DFT results

crystal, symmetry, case, method, result, experiment
Pd4Mg3Al intermetallic, P4/mmm, "ordered, space group P4/mmm, 33% unlike pairs", DFT (r2SCAN), electronic density of states near the Fermi level (within about 0.4 eV) 0.350 states/eV per atom, -
tin cadmium sulfide Sn2CdS3, Cmmm, "chemically ordered, Amm2", DFT (PBEsol), electronic density of states near the Fermi level (within about 0.4 eV) 0.152 states/eV per atom; E − E(I4/mmm ordering) 6.150 meV/atom, -
CoNiAl12 intermetallic, P-1, [001] axis strained uniaxially by +2.4%, DFT (PBEsol), electronic density of states near the Fermi level (within about 0.4 eV) 0.400 states/eV per atom; strain energy per atom 1.197 meV/atom; longitudinal stress in uniaxial tension (+) or compression (−) 1.081 GPa, -
PdPtB, Pmn21, -, HISS, electronic density of states near the Fermi level (within about 0.4 eV) 0.184 states/eV per atom, -
MoZrSi2C4, P3m1, -, DFT (PBEsol), electronic density of states near the Fermi level (within about 0.4 eV) 0.329 states/eV per atom, -
V6ON5, I4/mmm, using the Nb6ON5 cell parameters, hybrid DFT (HSE06), electronic density of states near the Fermi level (within about 0.4 eV) 0.153 states/eV per atom; spin polarization near the Fermi level 89.49 %; maximum spin magnetic moment on a single atom 1.836 μB, -
Nb5Mo3 intermetallic, P4/mmm, -, hybrid DFT (HSE06), electronic density of states near the Fermi level (within about 0.4 eV) 0.708 states/eV per atom, -
wolframite-type iron(II) tungstate, -, ε_biax = +2.25% in the (001) plane, DFT (r2SCAN), electronic density of states near the Fermi level (within about 0.4 eV) 0.383 states/eV per atom; spin polarization near the Fermi level -99.45 %; maximum spin magnetic moment on a single atom 3.697 μB; strain energy per atom 8.412 meV/atom; half-trace of the in-plane stress tensor (compression negative) 5.706 GPa, "unstrained FeWO4 (P2/c): ordered moment 4.75 μB (for Fe, 30 K, neutron powder diffraction)"
titanium tantalum molybdenum carbide Ti2TaMoC3, P-1, "ordered, space group P-1, 60% unlike pairs", DFT (PBEsol), electronic density of states near the Fermi level (within about 0.4 eV) 0.417 states/eV per atom; energy measured from that of the P-1 ordering with an unlike-pair fraction of 80% -4.320 meV/atom, -
AlIn5P2As4, P4mm, [110] axis strained uniaxially by -1%, hybrid DFT (HSE06), electronic density of states near the Fermi level (within about 0.4 eV) 0.346 states/eV per atom, -
aluminum tantalum carbide Al2TaC2, C2/m, "chemically ordered, C2/m", DFT (r2SCAN), electronic density of states near the Fermi level (within about 0.4 eV) 0.277 states/eV per atom; E − E(C2/c ordering) 5.166 meV/atom, -
copper vanadium oxide CuVO3, Im-3, -, TPSS, electronic density of states near the Fermi level (within about 0.4 eV) 0.663 states/eV per atom, -